Computed values

Within PBEsol, Sc5GeTe4 (I4/m) is found to have a volume of 23.6 Å³/atom.
Ga₈Zn₁₂Cd₃HgAg₈S₃₂ (P1) was studied in r²SCANh, where its volume equals 21.2 Å³/atom.
magnesium vanadium oxide (MgV₂O₅) (Cmcm) was studied in r²SCAN+U, where its volume equals 12.6 Å³/atom.
Nb₄Sn₃ intermetallic (I4/mmm) was studied in r2SCAN, where its volume equals 19.6 Å³/atom.
Within r2SCAN, FeCo₄Al₃ intermetallic (Im3̄m) is found to have a volume of 11.3 Å³/atom.
Within r²SCAN+rVV10, scandium nickel silicide (Sc₂NiSi) (Amm2) is found to have a volume of 17.3 Å³/atom.
indium tin sulfide (InSn₂S₄) (Cmmm) was studied in r²SCAN+rVV10, where its volume equals 23.8 Å³/atom.
Within r2SCAN, strontium niobium oxide (SrNb₆O₁₆) (Amm2) is found to have a volume of 12.9 Å³/atom.
Within r2SCAN, SrB4S7 (Pmn21) is found to have a volume of 16.2 Å³/atom.
TiTaSe (P4/nmm) (no spin) was studied in r²SCAN+rVV10, where its volume equals 18.6 Å³/atom.
bismuth indium telluride (Bi₂InTe₄) (R3̄m) was studied in LDA, where its volume equals 31.3 Å³/atom.
Within r²SCANh, ordered Ga₀.₇₅Al₀.₂₅N (Cm) is found to have a volume of 11.1 Å³/atom.
Within r²SCAN0, calcium magnesium hafnium oxide (Ca₂₃MgHf₄O₃₂) (Cmmm) is found to have a volume of 14.2 Å³/atom.
Within r²SCANh, Sc₂CdS₄ thiospinel is found to have a volume of 22.3 Å³/atom.
Within r²SCAN+rVV10, Sn₈Zn₃Cd₄CrSb₁₆ (I4̄) is found to have a volume of 32.9 Å³/atom.
When ScVO4 (I41/amd) is measured, the volume is 11.79 Å³/atom (296 K, diffraction). Within r2SCAN, ScVO₄ (scandium orthovanadate) (Cmcm) is found to have a volume of 13.0 Å³/atom.